Computed values

Y<sub>5</sub>Ir<sub>4</sub>Ni (P4/mmm), (110) slab, 7.1 Å film
functional: DFT-r2SCAN
mean nearest-neighbour (NN) spacing: 2.865 angstrom
z<sub>max</sub> − z<sub>min</sub> of the slab's atomic positions: 4.982 angstrom
minimum distance between any two atoms: 2.740 angstrom

Ag2HgGeSTe3 (Cm), Cl substituting for S, 1 in 4
functional: DFT-PBEsol
remark: doubtful
substitution energy: -0.02 eV

Sr2Rh5Ge4 (Fmmm), Sb substituting for Ge, 1 in 12
functional: DFT-PBEsol
DOS near E<sub>F</sub> (about ±0.4 eV): 0.380 states/eV per atom

Ba2HgSb2 (Cmc21)
functional: PET-OMat-S (machine-learned potential)
remark: without LO-TO splitting
highest optical phonon frequency at Γ: 116 cm-1

NbNi (P4/nmm)
functional: MACE-MPA-0 (machine-learned potential)
polycrystalline shear modulus in the Voigt-Reuss-Hill approximation: 46.36 GPa
E<sub>Hill</sub>: 125.9 GPa
second-order elastic constant C<sub>11</sub>: 166.7 GPa
second-order elastic constant C<sub>12</sub>: 136.9 GPa
second-order elastic constant C<sub>13</sub>: 121.2 GPa
second-order elastic constant C<sub>33</sub>: 249.5 GPa
measured: NbNi (amorphous): Young's modulus = 132 GPa (298 K)

ZrPtIn5 (P4/mmm), Pd substituting for Pt, 1 in 4
functional: DFT-PBEsol
DOS near E<sub>F</sub> (about ±0.4 eV): 0.465 states/eV per atom

La<sub>2</sub>NiCuGe<sub>2</sub> (P-6m2), (11-20) slab, 6.2 Å film
functional: DFT (LDA)
vacuum work function: 3.65 eV

MnPtS2O8 (C2/m)
functional: DFT-PBEsol
V/N: 12.5 Å^3/atom

Zn3As2O8 (P-1)
functional: PBEsol+U
mean high-frequency relative permittivity: 3.692
mean long-wavelength refractive index: 1.921

Mg<sub>4</sub>Ag<sub>3</sub>Ga (P4/mmm), Zn<sub>Ag</sub> defect (site 2 of 2), 1 in 12
functional: DFT-HSE06
remark: doubtful
DOS near E<sub>F</sub> (about ±0.4 eV): 0.295 states/eV per atom

Ti3MoIr2 (Cmmm), (100) surface, 6.5 Å film
functional: DFT-r2SCAN
mean nearest-neighbour (NN) spacing: 2.628 angstrom
z<sub>max</sub> − z<sub>min</sub> of the slab's atomic positions: 4.495 angstrom
minimum distance between any two atoms: 2.563 angstrom

TiNiAl<sub>2</sub> (Cmcm), (001) slab, 6.2 Å film
functional: r2SCAN+rVV10
DOS near E<sub>F</sub> (about ±0.2 eV): 1.041 states/eV per atom

Ga4AlP5 (R3m), (11-20) surface, 7.7 Å film
functional: DFT-r2SCAN
calculated E<sub>gap</sub>: 1.55 eV

Ba<sub>2</sub>IrO<sub>4</sub> (I4/mmm), Cd<sub>Ir</sub> defect, 1 in 5
functional: DFT-PBEsol
DOS near E<sub>F</sub> (about ±0.4 eV): 0.452 states/eV per atom

Cu<sub>6</sub>Zn (R-3), Cd<sub>Zn</sub> defect, 1 in 4
functional: DFT-PBEsol
DOS near E<sub>F</sub> (about ±0.4 eV): 0.303 states/eV per atom

ordered Mg<sub>0.2</sub>Zn<sub>0.8</sub>Zr (P4/mmm), (101) slab, 13.0 Å film
functional: AM05
vacuum work function: 3.17 eV

ordered Sn<sub>0.25</sub>Si<sub>0.25</sub>Ge<sub>0.5</sub> (Pmc2<sub>1</sub>), (010) slab, 14.2 Å film, hydrogen-capped
functional: PET-MAD-S 1.6 (machine-learned potential)
surface formation energy with respect to the bulk and H<sub>2</sub> molecules: 0.469 J/m^2

WSTe (F-43m), Br<sub>S</sub> defect, 1 in 16
functional: DFT-r2SCAN
avg. dopant–NN distance (3 neighbors): 2.545 angstrom

Gd2Pd6In (P-3m1)
functional: DFT-PBEsol
V/N: 18.5 Å^3/atom

Ir<sub>4</sub>NiPd<sub>4</sub> (Imm2)
functional: DFT-PBEsol
DOS near E<sub>F</sub> (about ±0.4 eV): 1.426 states/eV per atom
energy of mixing ΔE<sub>mix</sub> (reference states: Ir<sub>4</sub>Ni<sub>5</sub> and Ir<sub>4</sub>Pd<sub>5</sub>, both in space group I4/mmm): 14.88 meV/atom

WSSe (Pnma)
functional: HSE06+D3(BJ)
calculated E<sub>gap</sub>: 1.52 eV
measured: WSSe (P3m1): optical gap = 1.9 eV (film, 1 layer, 0 K, photoluminescence)

SrRhGa (P4/nmm)
functional: PET-MAD-S 1.6 (machine-learned potential)
V/N: 24.0 Å^3/atom

AuBiO<sub>2</sub>, (001) slab, about 12 Å thick (on the ordered crystal's own axes), with Y for the outermost Bi
functional: DFT-HSE06
electron affinity χ: 2.27 eV

BaMnS<sub>2</sub>O<sub>8</sub> (P321), neutral O<sub>i</sub> defect, 36-atom cell
functional: BEEF-vdW
calculated largest energy gap near the Fermi level: 2.866 eV
calculated energy gap between occupied and unoccupied states: 2.866 eV

ordered In<sub>0.5</sub>Ga<sub>0.5</sub>BN<sub>2</sub> (I-42m), neutral V<sub>In</sub> defect, 32-atom cell, from the pure elements
functional: DFT-r2SCAN
formation energy: 3.17 eV

SrCu<sub>2</sub>GeSe<sub>4</sub> (Ama2), Bi<sub>Ge</sub> defect, 1 in 4
functional: DFT-HSE06
substitution energy: 1.50 eV

Zr<sub>5</sub>C<sub>4</sub>N (C2/m)
functional: DFT (LDA)
DOS near E<sub>F</sub> (about ±0.4 eV): 0.184 states/eV per atom

Mg<sub>3</sub>Zn<sub>8</sub>Ga (Cm)
functional: r2SCAN+D3(BJ)-ATM
DOS near E<sub>F</sub> (about ±0.4 eV): 0.261 states/eV per atom

YRh<sub>2</sub>Zn<sub>2</sub> (P4/mbm), (100) slab, 18.0 Å film
functional: PET-MAD-S 1.6 (machine-learned potential)
specific surface energy: 1.82 J/m^2

Ti<sub>2</sub>Ni (I4/mcm), neutral Ni<sub>Ti</sub> defect, 24-atom cell, Ni-rich
functional: DFT-HSE06
remark: doubtful: it includes the strain energy of another functional's geometry
formation energy: -0.64 eV

FeAsO<sub>4</sub> (P-1), neutral V<sub>O</sub> defect (site 2 of 4), 36-atom cell
functional: DFT-r2SCAN
mean outward relaxation of the nearest neighbours around the defect: -0.184 angstrom
greatest distance moved by any host atom: 0.360 angstrom

Ag<sub>2</sub>SnTe<sub>3</sub> (Fdd2), Cl<sub>Te</sub> defect (site 1 of 3), 1 in 12
functional: DFT-HSE06
remark: doubtful: it includes the strain energy of another functional's geometry
substitution energy: -0.02 eV